DFT results

We ran HSE06@PBE on SnGeSi2O8 (C2) ([100] axis strained by +1.6%, remaining dimensions unchanged) and found that its theoretical band gap is 5.34 eV. When a free-standing 2D crystal of TaWMoS6 (isotropic in-plane strain of -1.2%) is calculated with r²SCAN (remark: without LO-TO splitting), the maximum zone-center phonon frequency (no LO-TO splitting) is 431 cm^-1. When barium monogermanide (BaGe) (Cmcm) is calculated with DFT-LDA, the wavenumber of the lowest-lying optical phonon at the Brillouin zone centre (negative if imaginary) is 70.76 cm^-1. When TiO2 (phase not stated) is measured, the density is 4.1 g/cm³. When TiO2 (P3121) is calculated with GGA-PBE, the a-axis length is 5.751 angstrom, the c lattice constant is 6.319 angstrom, the calculated density is 2.199 g/cc and the average nearest-neighbour interatomic distance is 1.820 angstrom. We ran DFT-LDA on InAlPAs (R3m) ((0001) biaxial strain, ε = -1%) and found that its theoretical lowest direct band-gap energy E_dir is 0.754 eV. When Ag2AlGaSe4 (I-4) is calculated with PBEsol+D3(BJ), the average volume per atom is 23.4 Å^3/atom. When ZnGeO2 (Cmc21) is calculated with TASK, the m_e* is 0.36 m_e. When TeCrO6 (Pm) is calculated with HSEsol, the theoretical lowest direct band-gap energy E_dir is 2.640 eV. When MnFe2Co2 (Fmmm) (-1% biaxial strain in the (001) plane) is calculated with GGA-PBE, the density of electronic states g(E) within roughly 0.2 eV on either side of the Fermi level is 1.356 states/eV per atom, the spin polarisation near the Fermi level is -16.51 %, the largest atomic spin magnetic moment is 2.295 μB, the E_strain is 2.790 meV atom⁻¹ and the half-trace of the in-plane stress tensor (compression negative) is -4.053 GPa. When TaWMo3Cu (R3m) is calculated with EAM (force field) (remark: without LO-TO splitting), the maximum zone-center phonon frequency (no LO-TO splitting) is 360 cm^-1. When Ti3VO8 (Cm) (-1% biaxial strain in the (001) plane) is calculated with GGA-PBE, the total magnetic moment per atom is 0.08 μB per atom. When Li2GaAlO4 (C2/m) is calculated with RPBE, the theoretical band gap is 4.26 eV. We ran GGA-PBEsol on TaMoN2 (P-6m2) and found that its direction-averaged ρλ is 8.748 10⁻¹⁶ Ω m², its (ρλ)_ab is 9.085 10⁻¹⁶ Ω m², its product of resistivity and electron mean free path along the c direction is 8.142 10⁻¹⁶ Ω m², its Poisson's ratio from the Hill-averaged bulk and shear moduli is 0.269, its isotropic aggregate V_P is 7.166 km s⁻¹ and its polycrystalline shear wave velocity is 4.026 km s⁻¹. When Hg2ZnSe3 (C2) is calculated with r²SCAN+D3(BJ), the m_e* is 0.40 m_e. Experiment gives unstrained CsSnCl1.5Br1.5 (alloy, Pm-3m) a band gap of 2.26 eV (diffuse reflectance). When Cs2Sn2Cl3Br3 (P4mm) ((110) biaxial strain, ε = +0.8%) is calculated with HSE06@PBE, the theoretical lowest direct band-gap energy E_dir is 1.216 eV. When boron antimonide (BSb) (P63/mmc) (under 3 GPa) is calculated with rev-vdW-DF2, the polycrystalline shear modulus in the Voigt-Reuss-Hill approximation is 37.88 GPa, the modulus of elasticity (Hill average) is 96.06 GPa, the second-order elastic constant C11 is 286.3 GPa, the second-order elastic constant C12 is 103.9 GPa, the second-order elastic constant C13 is 7.98 GPa and the second-order elastic constant C33 is 49.74 GPa. When ordered Ta0.4Nb0.6P (R-3m) is calculated with r²SCAN+D3(BJ)-ATM (remark: doubtful), the density of electronic states g(E) within roughly 0.2 eV on either side of the Fermi level is 0.654 states/eV per atom. We ran PBE+D3(BJ) on InGaS2 (P-3m1) (+0.75% biaxial strain in the (0001) plane) and found that its average volume per atom is 24.1 Å^3/atom. When In3GaSbBi3 (Pmm2) (uniaxial strain ε = -0.5% along [100]) is calculated with vdW-DF-C09, the average volume per atom is 28.7 Å^3/atom. Experiment gives unstrained InP (F-43m) a shear modulus of 33 GPa. Experiment gives unstrained InP (zincblende, F-43m) a Young's modulus of 93.8 GPa (isotropic polycrystal average). We ran PET-OMAD-S+D3(BJ) (machine-learned potential) on indium(III) phosphide (InP) (P63mc) (keeping the InAs lattice) and found that its polycrystalline shear modulus in the Voigt-Reuss-Hill approximation is 29.57 GPa, its modulus of elasticity (Hill average) is 71.78 GPa, its second-order elastic constant C11 is 84.15 GPa, its second-order elastic constant C12 is 25.95 GPa, its second-order elastic constant C13 is 15.93 GPa and its second-order elastic constant C33 is 92.03 GPa. We ran GGA-PBE on Sb2TiAlO6 (Pmm2) (at 7.5 GPa) and found that its total magnetic moment per atom is 0.04 μB per atom. We ran AM05 on Hf5TiN6 (P4/mmm) (-1% uniaxial strain along [100]) and found that its average volume per atom is 11.1 Å^3/atom. When unstrained Cs3ZnCl5 (I4/mcm) is measured, the volume is 34.39 Å³/atom (292 K, diffraction). We ran SevenNet-l3i5 (machine-learned potential) on Cs3ZnCl5 (I4/mcm) (uniaxial strain ε = +0.5% along [100]) and found that its average volume per atom is 36.5 Å^3/atom. When ZrTiMo2Si4 (Pmm2) (+2% uniaxial strain along [001]) is calculated with DFT-LDA, the density of electronic states g(E) within roughly 0.2 eV on either side of the Fermi level is 0.649 states/eV per atom.